Computed values

Calculations on MnPtCuNi5 (space group #47) with DFT (LDA) (remark: doubtful: it includes the strain energy of another functional's geometry) yield an E_form of 0.02 eV/atom. Calculations on ZrPdSi2 (space group #26) with DFT-PBE yield an E_form of -0.49 eV/atom. With PET-MAD-S 1.6 (machine-learned potential), we obtain for Al6P5As (space group #156) an E_form of -0.71 eV/atom. Calculations on Ni3B2MnO8 (space group #26) with PBE+U yield an E_form of -1.95 eV/atom. Calculations on Sc2Ga2YN5 (space group I-4m2) with DFT-PBEsol yield an E_form of -1.15 eV/atom. Calculations on InBP2 (space group P-4m2) with DFT (LDA) yield an E_form of 0.02 eV/atom. With DFT-PBEsol, we obtain for Ta2Nb2WB5 (space group #166) an E_form of -0.57 eV/atom. Calculations on Sr2LaTaO6 (space group P4/mmm) with DFT-PBEsol yield an E_form of -2.83 eV/atom. Calculations on NiPbS2 (space group #164) with LAK (remark: doubtful: it includes the strain energy of another functional's geometry) yield an E_form of -0.26 eV/atom. Calculations on LiInO2 (space group P4/mmm) (started as P4mm) with MACE-MPA-0 (machine-learned potential) yield an E_form of -1.45 eV/atom. With DFT-PBEsol, we obtain for CuAlMo2O8 (space group P2) an E_form of -2.00 eV/atom. Calculations on Mo2Al (space group #225) with WC yield an E_form of 0.90 eV/atom. With DFT-PBE, we obtain for ScV2Ru5B2 (space group #65) an E_form of -0.47 eV/atom. Calculations on TiO2 (space group P42/nmc) with MACE-MPA-0+D3(BJ) (machine-learned potential) yield an E_form of -3.10 eV/atom. As measured, TiO2 (P42/mnm) has a formation enthalpy of -943.9 kJ/mol (298 K, CODATA review of thermochemical data). With SCAN, we obtain for Fe5Pt3 (space group #229) (remark: doubtful: it includes the strain energy of another functional's geometry) an E_form of -0.27 eV/atom. With DFT (LDA), we obtain for Sn4S2SeTe (space group #12) an E_form of -0.52 eV/atom.